DFT results

formula, space group, system, theory, remark, result, experimental value
ordered ZrVSi0.5Ge0.5, I4mm, -, DFT-PBEsol, -, mean atomic volume 16.2 Å3/atom, -
SrAgSb, P-6m2, fixed BaAgSb cell, vdW-DF3-opt2, -, density of states N(E) averaged over approximately E_F ± 0.2 eV 0.159 states/eV per atom, -
FeMnSb2O8, Cmmm, -, DFT (r2SCAN), -, ΔH_f -1.74 eV atom⁻¹, -
CS14, R-3m, -, DD-r2SCANH, -, calculated smallest direct gap 4.323 eV, -
ordered Hf0.5Zr0.5NbGa, P4/nmm, -, DFT-PBEsol, -, density of states N(E) averaged over approximately E_F ± 0.4 eV 0.752 states/eV per atom; energy relative to the P4/mmm ordering -0.357 meV/atom, -
InB2N3, P63/m, -, vdW-DF2, doubtful: it relaxed to a cell whose proportions differ from the given one's by over 8%, hole effective mass (harmonic mean over directions) 1.486 mₑ, -
SrCa4MgO6, C2/m, -, DSH, -, calculated smallest direct gap 7.006 eV; median optical transition energy 12.68 eV, -
Y2Hg2In, P4/mbm, (100) plane strained biaxially by -4.5%, TPSS, -, density of states N(E) averaged over approximately E_F ± 0.2 eV 0.700 states/eV per atom, -
TiMoCo6, P-6m2, -, MACE-MPA-0 (machine-learned potential), -, elastic constant C44 69.71 GPa; ν (Hill average) 0.301; v_L (polycrystal) 5.980 km/s; polycrystalline shear wave velocity 3.190 km/s; elastic Debye temperature θ_D 468.1 K, -
GeSnS2Te2, P-3m1, -, DFT (LDA), -, density of states N(E) averaged over approximately E_F ± 0.2 eV 0.413 states/eV per atom, -
beta-CuCNS, P63mc, -, GLLB-SC, -, calculated smallest direct gap 4.098 eV, "CuCNS (rhombohedral beta-CuCNS, R3m): smallest direct gap 3.84 eV (film, UV-vis absorption)"
Ni2Co3Ru5, Amm2, "Amm2 site ordering, fraction of unlike pairs = 60%", DFT-PBEsol, -, calculated bandgap energy 0.00 eV, -